DFT results

PET-MAD-S 1.6 (machine-learned potential) gives GaAlP2 [P-4m2] a C44 of 62.79 GPa, a ν$_{VRH}$ of 0.248, an estimated Vickers hardness (empirical correlation) of 7.281 GPa, a longitudinal sound velocity v$_{l}$ (polycrystalline) of 6.672 km/s, a shear sound speed (polycrystalline) of 3.864 km/s and a Debye temperature from elastic constants of 467.3 K.
PBE+D3(BJ) gives rhombohedral WS$_{2}$ ((0001) in-plane biaxial strain of -4.5%) a frequency of the lowest Γ-point optical mode (negative values denote imaginary frequencies) of 302.3 cm^-1.
MACE-MPA-0 (machine-learned potential) predicts that orthorhombic Hf$_{3}$N$_{2}$O$_{3}$ [Cmc2$_{1}$, No. 36] has an enthalpy of formation of -2.81 eV atom⁻¹.
LAK predicts that hexagonal AgAuIn$_{2}$O$_{4}$ [P-6m2, No. 187] has a theoretical E$_{g}$ of 0.19 eV.
GFN1-xTB (tight binding) predicts that SnSi7 [Amm2] (+1% biaxial strain in the (001) plane) has a strain-induced change in total energy of 1.650 meV/atom and an avg. in-plane stress (+ = tension) of 1.131 GPa.
DFT (PBE) predicts that trigonal CaGe$_{2}$ [P-3m1, No. 164] has a K$_{0}$ of 50 GPa.
PW91 predicts that orthorhombic TaVN$_{2}$ [Imm2, No. 44] has a volume of 9.9 Å³ per atom.
r²SCAN+rVV10 gives trigonal ordered MoS$_{0.5}$Se$_{1.5}$ [P3m1, No. 156] (remark: doubtful: it includes the strain energy of another functional's geometry) an enthalpy of formation of -0.81 eV atom⁻¹.
PET-MAD-S 1.6 (machine-learned potential) predicts that Rb2PdCl4 [P4/mmm] has a volume of 32.4 Å³ per atom.
MACE-MPA-0 (machine-learned potential) predicts that hexagonal NiCu$_{9}$ [P-6m2, No. 187] (uniaxial strain ε = -1% along [11-20]) has a volume of 11.9 Å³ per atom.
PET-MAD-S 1.6 (machine-learned potential) gives cubic InSe [Fm-3m, No. 225] (at the lattice parameters of InTe) a C11 of 16.92 GPa, a C12 of 26.87 GPa and a C44 of 16.35 GPa.
DFT (PBE) predicts that monoclinic Pd$_{3}$Co$_{5}$Si$_{8}$ [Cm, No. 8] (uniaxial strain ε = +2% along [100]) has a lattice parameter a of 12.17 Å, a lattice constant b of 6.469 Å, a lattice constant c of 5.310 Å, a density of 6.664 g/cc, an average nearest-neighbor distance of 2.310 Å and a shortest Si–neighbor distance in the first coordination shell of 2.248 Å.
DFT (PBE) predicts that Pb5S3Te2 [R-3m] (+1.6% biaxial strain in the (0001) plane) has an orientationally averaged effective hole mass (harmonic average) of 0.144 m₀, a strain-induced change in total energy of 3.354 meV/atom and an avg. in-plane stress (+ = tension) of 1.102 GPa.
PBE+D3(BJ) gives trigonal W$_{2}$Mo$_{2}$S$_{3}$Se$_{5}$ [P3m1, No. 156] (at a pressure of 6 GPa) a frequency of the lowest Γ-point optical mode (negative values denote imaginary frequencies) of 28.62 cm^-1 and a mean high-frequency relative permittivity of 14.66.
PBE+D3(BJ) gives tetragonal AsF$_{5}$ [I4/m, No. 87] ((001) in-plane biaxial strain of -0.8%) (remark: doubtful) a volume of 13.5 Å³ per atom. In experiments on unstrained AsF5 (P63/mmc), the volume is 15.42 Å³/atom (diffraction).
DFT (PBEsol) predicts that Hf3MoN2 [Amm2] has a theoretical E$_{g}$ of 0.00 eV.
r2SCAN meta-GGA predicts that monoclinic Ta$_{2}$WC$_{3}$ [C2/m, No. 12] (at a pressure of 10 GPa) has an electronic DOS in a window of about ±0.4 eV centered on the Fermi energy of 0.340 states/eV per atom.
DFT-LDA gives trigonal Ga$_{2}$AlPAs$_{2}$ [P3m1, No. 156] a m$_{e}$* of 0.07 m₀.
DFT (PBEsol) predicts that trigonal AuAgPdSn [P3m1, No. 156] has an electronic DOS in a window of about ±0.2 eV centered on the Fermi energy of 0.431 states/eV per atom and an average Fermi velocity of 7.698 10⁵ m/s.
DFT (PBEsol) gives TaSi5Ge6 [P-4m2] (at 6 GPa) a lattice parameter a of 3.813 Å, a lattice constant c of 16.87 Å, a density of 5.126 g/cc, an average nearest-neighbor distance of 2.357 Å, a shortest Ge–neighbor distance in the first coordination shell of 2.342 Å and a largest Ge–ligand distance in the first coordination shell of 2.497 Å.
DFT (PBEsol) predicts that tetragonal KCuO [I4/mmm, No. 139] has a density of 3.453 g/cc, an average nearest-neighbor distance of 2.100 Å, a lattice parameter a of 9.160 Å, a lattice constant c of 5.440 Å and an avg. NN distance at the K site (4 neighbors) of 2.699 Å. Measurements on it find a = 9.35, c = 5.44 Å (diffraction). Measurements on KCuO (KAgO type, I-4m2) find a density of 3.27 g/cm³ (directly measured density).
DFT (PBEsol) gives rhombohedral ordered GaP$_{0.8}$As$_{0.2}$ [R3m, No. 160] (shear strain of +1.5% between the [0001] and [1-100] directions) a strain-induced change in total energy of 0.667 meV/atom and a shear stress of 0.668 GPa.
DFT (PBE) predicts that Hf3CrC2N2 [P4mm] (+1% biaxial strain in the (001) plane) has an electronic DOS in a window of about ±0.2 eV centered on the Fermi energy of 0.241 states/eV per atom, a spin polarization near E$_{F}$ of 21.70 %, a maximum site-projected spin moment of 2.754 Bohr magnetons and an avg. in-plane stress (+ = tension) of 5.186 GPa.
DFT (PBE) predicts that wurtzite InP [P63mc] (+3% uniaxial strain along [0001]) has a volume of 26.9 Å³ per atom. In experiments on unstrained InP (F-43m), the volume is 25.27 Å³/atom (diffraction).
LAK gives rhombohedral NbMo$_{4}$ [R-3m, No. 166] an electronic DOS in a window of about ±0.2 eV centered on the Fermi energy of 0.738 states/eV per atom.
DFT (PBEsol) gives hexagonal Re$_{2}$Si [P6$_{3}$/mmc, No. 194] a volume of 13.8 Å³ per atom.
HSE06 hybrid DFT predicts that orthorhombic InGaO$_{3}$ [Pnma, No. 62] has a theoretical smallest valence-to-conduction band gap at the same k-point of 3.410 eV. In experiments on InGaO3 (β-Ga2O3 type, C2/m), the band gap is 3.3 eV (approximate).
DFT (PBEsol) predicts that rhombohedral Ga$_{5}$Al$_{2}$SbAs$_{6}$ [R3m, No. 160] (at a pressure of 6 GPa) has a relative volume change of -7.389 %.
DFT-LDA gives tetragonal Ca$_{2}$CuO$_{2}$Cl$_{2}$ [I4/mmm, No. 139] a theoretical E$_{g}$ of 0.00 eV. When Ca2CuO2Cl2 (I4/mmm) is measured, the band gap is 2.0 eV (single crystal, 77 K, scanning tunnelling spectroscopy).
revPBE+D3(BJ) gives GaAl2N3 [P63mc] a m$_{e}$* of 0.26 m₀.
DFT (PBE) gives tetragonal HgCd$_{2}$SeTe$_{2}$ [I-4m2, No. 119] (remark: doubtful) a C44 of 18.46 GPa, a ν$_{VRH}$ of 0.346, a longitudinal sound velocity v$_{l}$ (polycrystalline) of 2.993 km/s, a shear sound speed (polycrystalline) of 1.452 km/s and a Debye temperature from elastic constants of 149.6 K.
HSE03 gives rhombohedral Ga$_{2}$S$_{3}$ [R-3, No. 148] a theoretical smallest valence-to-conduction band gap at the same k-point of 1.250 eV. As measured, Ga2S3 (Cc) has a band gap of 3.4 eV.